## Ni4Pt (space group #139), ferromagnetically ordered
LDA results
volume: 11 Å³ per atom

## ZrTaNb (space group P3m1), -1.2% biaxial strain in the (0001) plane
PBEsol results
density of states within about 0.2 eV of the Fermi level: 1.333 states/eV per atom
mean Fermi velocity: 3.038 10⁵ m/s
energy relative to the unstrained cell: 3.730 meV/atom
mean in-plane stress, positive in tension: -2.700 GPa

## WTa3Si2C6 (space group #156)
r²SCAN results
volume: 13 Å³ per atom

## Ga4InP2As3 (space group #44), -4.5% biaxial strain in (001), no Poisson relaxation
PBEsol results
mean electron mass: 0.33 electron masses

## Fe2AlB2 (space group Cmmm)
PBEsol results
density of states within about 0.2 eV of the Fermi level: 0.507 states/eV per atom
spin polarisation near the Fermi level: -11.33 %
largest spin moment on one atom: 1.209 μB
experiment: ordered moment 1.4 μB (orthorhombic AlFe2B2 type, for Fe, neutron powder diffraction)

## Zr2Si (space group #194)
RPA@r2SCAN results
energy of formation: -0.6 eV per atom
experiment: Zr2Si (I4/mcm): formation enthalpy -210 kJ/mol (298 K)

## MoCl6 (space group #162)
r2SCAN+D3(BJ) results
hole mass (harmonic mean over directions): 1.865 m_e

## MoP2 (space group #36), (001) plane strained biaxially by +0.8%
HSE06 results
volume: 15 Å³ per atom

## MoVP2 (space group #194)
PET-OMat-S (machine-learned potential) results
bulk modulus: 184 GPa

## LaZnGa3 (space group I-4m2)
PET-MAD-S 1.6 (machine-learned potential) results
elastic constant C44: 39.31 GPa
Poisson's ratio (Hill average): 0.289
longitudinal speed of sound in a polycrystal: 4.275 km/s
transverse speed of sound in a polycrystal: 2.329 km/s
elastic Debye temperature: 286.9 K

## Au4PtCr3 (space group #10), +2.4% [100] uniaxial strain
HSE06 results
net moment: 0.0 μB per atom

## Ir2Sc4Li (space group #166)
MACE-MPA-0 (machine-learned potential) results
shear modulus (Hill average): 32.09 GPa
Young's modulus (Hill average): 86.75 GPa
elastic constant C11: 140.0 GPa
elastic constant C12: 78.96 GPa
elastic constant C13: 77.89 GPa
elastic constant C33: 128.6 GPa

## FeSc4 (space group #87), -1.5% [001] uniaxial strain
r²SCAN results
lattice constant a: 8.148 Å
lattice constant c: 3.146 Å
density: 3.748 g/cm³
mean distance to the nearest neighbour: 2.672 Å
shortest distance from Fe to its first shell of neighbours: 2.672 Å
longest distance from Fe to its first shell of neighbours: 2.672 Å

## Pt6Ti2B (space group #225)
PBEsol results
remark: doubtful: two programs disagree under PBEsol
density of states within about 0.2 eV of the Fermi level: 1.396 states/eV per atom
spin polarisation near the Fermi level: 46.36 %
largest spin moment on one atom: 0.789 μB

## SiO2 (space group #12)
HSE06 results
computed band gap: 8.0 eV
experiment: SiO2 (phase not stated): band gap 9.0 eV (indirect)

## PbCd4Te5 (space group I4/mmm)
PBEsol results
remark: doubtful
density of states within about 0.2 eV of the Fermi level: 0.412 states/eV per atom

## Co4HfGe6 (space group #121)
r²SCAN results
energy of formation: -0.2 eV per atom

## Cs2TiWN4 (space group I-4)
PBEsol results
mean electron mass: 0.43 electron masses

## C8H10N2 (space group #14)
G0W0+BSE results
binding energy of the lowest direct exciton: 2.696 eV
energy of the lowest bright exciton: 7.990 eV
refractive index at 589 nm with excitons: 1.608

## CdAl2O4 (space group P-42m), on the lattice of CdGa2O4
MACE-MPA-0 (machine-learned potential) results
elastic constant C44: 44.31 GPa
Poisson's ratio (Hill average): 0.252
longitudinal speed of sound in a polycrystal: 6.133 km/s
transverse speed of sound in a polycrystal: 3.529 km/s
elastic Debye temperature: 476.4 K

## HgRh3La2 (space group #166)
vdW-DF3-opt1 results
volume: 20 Å³ per atom

## C2Br6Se (space group #11), at p = 3 GPa
LDA results
computed smallest direct gap: 0.680 eV

## AlNb2C (space group #194), lattice parameters set to Zr2AlC values
HSE06 results
bulk modulus: 71 GPa
experiment: unstrained AlNb2C (P63/mmc): bulk modulus 165 GPa (polycrystal, ultrasonic speeds of sound)

## Ge2Si3 (space group #74), (010) plane strained biaxially by +1%
HSE06 results
computed band gap: 1.0 eV

## GaCoGe (space group #129)
PBEsol results
lowest optical phonon at the zone centre (negative if imaginary): 111.7 cm⁻¹

## MgTe (space group #164)
HSE06+D3 results
volume: 33 Å³ per atom
experiment: MgTe (P63mc): volume 32.42 Å³/atom (diffraction)

## Zn5MgS4Se2 (space group #156)
PBEsol results
volume: 21 Å³ per atom

## Fe7Co3PdNi3 (space group P4mm), +1.8% shear strain between [001] and [100]
BEEF-vdW results
computed band gap: 0.0 eV

## ZrV4S10 (space group #164)
TASK results
net moment: 0.3 μB per atom

## Ti4S2Te3Se3 (space group #6), lattice parameters set to W4S2Te3Se3 values
r2SCAN+rVV10 results
mean distance to the nearest neighbour: 2.502 Å
mean distance from the Ti site to its 6 nearest neighbours: 2.580 Å

## NiPtFe6 (space group #225)
MACE-MPA-0 (machine-learned potential) results
remark: without LO-TO splitting
top optical phonon: 248 cm⁻¹

## Ni2TaAl (space group #123)
r²SCAN results
volume: 13 Å³ per atom